DFT results

Compound, Space group, Case, Functional, Result, observed
rhombohedral ordered W₀.₈Mo₀.₂, "R3̄m, no. 166", biaxially strained by -1% in the (0001) plane, rSCAN, mean density of states in a window of roughly ±0.2 eV centred on E_F 0.419 states/eV per atom, -
cubic hafnium oxide, -, -, PBEsol, V/N 10.7 Å3/atom, volume = 11.15 Å³/atom (diffraction)
orthorhombic VScGe₄, "F222, no. 22", biaxially strained by -0.5% in the (010) plane, PET-OMat-S (machine-learned potential), strain energy E_s 0.668 meV per atom; mean in-plane stress σ_∥ (positive = tensile) -1.282 GPa, -
monoclinic SnGeSi₂O₈, "Pm, no. 6", "+2% equibiaxial strain in (010), other strain components zero", GW (G0W0@PBE), computed smallest direct gap 3.526 eV, -